{"compound": "rock-salt BaS", "space_group": "Fm-3m", "method": "DFT-PBE", "volume [Å³/atom]": 33.2, "measured": "volume 32.58 Å³/atom (diffraction)"}
{"compound": "PbPtSeTe", "space_group": "#160", "method": "PET-OMAD-S (machine-learned potential)", "shear modulus (Hill average) [GPa]": 13.90, "Young's modulus (Hill average) [GPa]": 38.81, "elastic constant C11 [GPa]": 96.87, "elastic constant C12 [GPa]": 50.49, "elastic constant C13 [GPa]": 56.28, "elastic constant C33 [GPa]": 60.90}